{"compound": "tetragonal BaLa2Zn3(101) surface", "space_group": "P4/mmm", "system": "14.3 Å thin film", "method": "DFT (r2SCAN)", "work function φ [eV]": 2.7}
{"compound": "rhombohedral ZrNb3C4", "space_group": "R-3m", "system": "neutral Zr vacancy (V_{Zr}), 32-atom cell, μi = μi(pure element)", "method": "DFT (r2SCAN)", "E_form [eV]": 6.4}
{"compound": "ScSe2", "system": "(001) film, about 10 Å thick, with S for the outermost Se", "method": "DFT (r2SCAN)", "E_vac − E_VBM [eV]": 5.8}
{"compound": "trigonal Nb6CN2(10-10) surface", "space_group": "P-31m", "system": "9.2 Å thin film", "method": "DFT-PBEsol", "near-Fermi-level density of states (DOS, window half-width ≈ 0.2 eV) [states/eV per atom]": 0.687}
{"compound": "orthorhombic Al2BiSbO8", "space_group": "Cmmm", "system": "neutral antisite Sb on the Al sublattice (Sb_{Al}), 24-atom cell, μi = μi(pure element)", "method": "SevenNet-l3i5 (machine-learned potential)", "E_form [eV]": 4.3}
{"compound": "ZrPt7Ge2", "space_group": "Fmmm", "system": "Cu substituting for Pt (10-fold site), 1 in 21", "method": "DFT (r2SCAN)", "near-Fermi-level density of states (DOS, window half-width ≈ 0.4 eV) [states/eV per atom]": 0.283}
{"compound": "orthorhombic InAlAsSb(110) surface", "space_group": "Pmn21", "system": "7.5 Å thin film", "method": "hybrid DFT (HSE06)", "E_vac − E_VBM [eV]": 5.4}
{"compound": "hexagonal Mn4AuC2As", "space_group": "P-6m2", "system": "Mn-site Ti (Ti_{Mn}) (site 1 of 2), 1 in every 16 substituted", "method": "PBEsol+DMFT", "maximum dynamically screened moment of a d shell in the paramagnetic state [μ_B]": 2.518, "maximum instantaneous local moment of a d shell [μ_B]": 2.964}
{"compound": "tetragonal Sn2TiO4", "space_group": "P42/mbc", "system": "Sn-site Ga (Ga_{Sn}), 1 in every 8 substituted", "method": "PBEsol+U", "calculated largest Eg near the Fermi energy [eV]": 0.241, "calculated E_gap (HOMO-LUMO) [eV]": 0.241, "experiment": "undoped Sn2TiO4 (P42/mbc): band gap 1.5 eV (powder, surface photovoltage spectroscopy)"}
{"compound": "cubic Rb6TeSF2", "space_group": "Fm-3m", "method": "DFT (LDA)", "G_VRH [GPa]": 15.10, "E_VRH [GPa]": 38.24, "Poisson's ratio (Voigt–Reuss–Hill average)": 0.266, "polycrystalline P-wave velocity [km/s]": 3.412, "transverse wave speed cT in a polycrystalline solid [km/s]": 1.926, "Debye temperature from elastic constants [K]": 207.6}
{"compound": "trigonal Pd2Ag7", "space_group": "P-31m", "system": "Ag-site Au (Au_{Ag}) (next to 10 Ag and 2 Pd), 1 in every 21 substituted", "method": "r²SCAN+D3(BJ)-ATM+SOC", "remark": "doubtful", "near-Fermi-level density of states (DOS, window half-width ≈ 0.4 eV) [states/eV per atom]": 0.335}
{"compound": "BaPbZr2O6", "space_group": "R3", "method": "r²SCAN+rVV10", "directional harmonic mean hole mass ⟨1/mh*⟩⁻¹ [m_0]": 1.345}